DFT results

Crystal	Symmetry	Case	measured	Functional	Cell volume per atom [Å³ per atom]
Mg3La	I4/mmm	-	Mg3La (Fm-3m): volume 26.16 Å³/atom (diffraction)	r²SCAN	27.3
InGa2N2As	P3m1	at 10 GPa	-	vdW-DF-cx	15.4
La4SeS3F4	Fmm2	-	-	vdW-DF2	21.7
HfTi2Fe6Sn3	Immm	-	-	PET-OMat-S (machine-learned potential)	14.2